Simulation summary

tetradymite-type Sb2SeTe2, +1.5% strain applied along the [11-20] axis by PBE+D3(BJ) -> c lattice constant 29.12 Å, crystallographic density D_x 6.433 g/cm³, nearest-neighbor distance averaged over all atoms 2.986 Å, shortest Te–X distance (X in the first shell) 2.985 Å, longest Te–X distance (X = first-shell neighbor) 2.993 Å, average transverse strain -0.499 %; vs observed: unstrained Sb2SeTe2 (rhombohedral tetradymite, R-3m): a = 4.178, c = 29.896 Å (300 K, hexagonal setting, powder XRD)
RbCuMnS2 [I-4m2], -0.5% biaxial strain in the (100) plane by PBEsol -> c lattice constant 13.36 Å, crystallographic density D_x 4.445 g/cm³, nearest-neighbor distance averaged over all atoms 2.559 Å, shortest Cu–X distance (X in the first shell) 2.351 Å, longest Cu–X distance (X = first-shell neighbor) 2.356 Å, ε_⊥ (normal to the (100) plane) 0.232 %
Co4 Nb1 Ta1 [#166], -3% strain applied along the [1-100] axis by PBEsol -> c lattice constant 23.16 Å, crystallographic density D_x 11.73 g/cm³, nearest-neighbor distance averaged over all atoms 2.427 Å, shortest Ta–X distance (X in the first shell) 2.661 Å, longest Ta–X distance (X = first-shell neighbor) 2.892 Å, average transverse strain 0.879 %
As1 B1 Ga1 N1 [#187], at a pressure of 1 GPa by PBE+D3(BJ) (remark: doubtful) -> c lattice constant 6.868 Å
trigonal Te [#152], ε_biax = -1% in the (10-10) plane by PBE+D3(BJ) -> c lattice constant 5.904 Å, crystallographic density D_x 6.735 g/cm³, nearest-neighbor distance averaged over all atoms 2.905 Å, shortest Te–X distance (X in the first shell) 2.903 Å, longest Te–X distance (X = first-shell neighbor) 2.908 Å, ε_⊥ (normal to the (10-10) plane) 1.208 %; vs observed: unstrained Te (hexagonal, P3121): a = 4.45, c = 5.92 Å; unstrained Te (hexagonal-rhombohedral, P3121): density = 6.24 g/cm³ (293 K)
Ba1 Se3 [#113], -1.5% strain applied along the [100] axis by PBEsol -> c lattice constant 4.146 Å, crystallographic density D_x 5.793 g/cm³, nearest-neighbor distance averaged over all atoms 2.624 Å, shortest Ba–X distance (X in the first shell) 3.298 Å, longest Ba–X distance (X = first-shell neighbor) 4.146 Å, average transverse strain 0.527 %; vs observed: unstrained Ba1 Se3 (BaS3 type, P-421m): a = 7.28, c = 4.25 Å (X-ray powder diffraction), density = 5.52 g/cm³ (X-ray powder diffraction)
rhombohedral B13C2, ε_biax = -0.75% in the (10-10) plane by r²SCAN -> c lattice constant 12.00 Å, crystallographic density D_x 2.485 g/cm³, nearest-neighbor distance averaged over all atoms 1.627 Å, shortest C–X distance (X in the first shell) 1.432 Å, longest C–X distance (X = first-shell neighbor) 1.603 Å, ε_⊥ (normal to the (10-10) plane) 0.272 %; vs observed: unstrained B13C2 (rhombohedral, R-3m): a = 5.633, c = 12.164 Å (300 K, X-ray diffraction); unstrained B6.5C (alloy, R-3m): density = 2.44 g/cm³ (X-ray)
beta-Si3N4 [#176], ε_biax = -2% in the (10-10) plane by PBE -> c lattice constant 2.867 Å, crystallographic density D_x 3.217 g/cm³, nearest-neighbor distance averaged over all atoms 1.728 Å, shortest Si–X distance (X in the first shell) 1.725 Å, longest Si–X distance (X = first-shell neighbor) 1.746 Å, ε_⊥ (normal to the (10-10) plane) 1.419 %; vs observed: unstrained Si3N4 (hexagonal, P63/m): a = 7.608, c = 2.911 Å (298 K, hexagonal form with the shorter c axis); unstrained Si3N4 (β, P63/m): density = 3200 kg/m³
Ba2 Ca1 O6 W1 [#87], ε_biax = -4.5% in the (110) plane by r²SCAN -> c lattice constant 8.083 Å, crystallographic density D_x 7.037 g/cm³, nearest-neighbor distance averaged over all atoms 2.096 Å, shortest Ca–X distance (X in the first shell) 2.155 Å, longest Ca–X distance (X = first-shell neighbor) 2.391 Å, ε_⊥ (normal to the (110) plane) 3.147 %; vs observed: unstrained Ba2 Ca1 O6 W1 (I4/m): a = 5.937, c = 8.402 Å (diffraction)
TiTaNbCo9 [P4mm], -0.8% biaxial strain in the (100) plane by PBE -> c lattice constant 10.73 Å, crystallographic density D_x 10.09 g/cm³, nearest-neighbor distance averaged over all atoms 2.524 Å, shortest Ta–X distance (X in the first shell) 2.540 Å, longest Ta–X distance (X = first-shell neighbor) 2.577 Å, ε_⊥ (normal to the (100) plane) 0.778 %
Al3 Cu1 Pd3 Pt1 [#99], ε_biax = -2.4% in the (100) plane by r²SCAN -> c lattice constant 11.91 Å, crystallographic density D_x 9.815 g/cm³, nearest-neighbor distance averaged over all atoms 2.603 Å, shortest Pt–X distance (X in the first shell) 2.573 Å, longest Pt–X distance (X = first-shell neighbor) 3.168 Å, ε_⊥ (normal to the (100) plane) 4.699 %
Al4 Co3 Ni1 [#146], -1.5% strain applied along the [11-20] axis by PBE -> c lattice constant 7.991 Å, crystallographic density D_x 5.883 g/cm³, nearest-neighbor distance averaged over all atoms 2.389 Å, shortest Co–X distance (X in the first shell) 2.372 Å, longest Co–X distance (X = first-shell neighbor) 2.896 Å, average transverse strain 0.493 %